{"formula": "Zn₃HgS₂Se₂", "sg": "Cm", "xc": "Stillinger-Weber (force field)", "remark": "without LO-TO splitting", "highest zone-center phonon frequency [cm⁻¹]": 434}
{"formula": "GeSi₅C₆", "sg": "P3m1", "case": "under an applied pressure of 6 GPa", "xc": "GFN1-xTB (tight binding)", "mean electron effective mass [electron masses]": 0.63}
{"formula": "VReSTe3", "sg": "P3m1", "case": "at 4 GPa", "xc": "DFT-LDA", "density of states within about 0.2 eV of the Fermi level [states/eV per atom]": 0.851}
{"formula": "MnPtSb", "sg": "P4₂/mmc", "xc": "revTPSS", "density of states within about 0.2 eV of the Fermi level [states/eV per atom]": 0.449, "spin polarisation near the Fermi level [%]": -10.72, "largest spin moment on one atom [μB]": 4.128, "experiment": "MnPtSb (F-43m): ordered moment = 4.02 μB (for Mn, the spin part alone, by x-ray magnetic circular dichroism)"}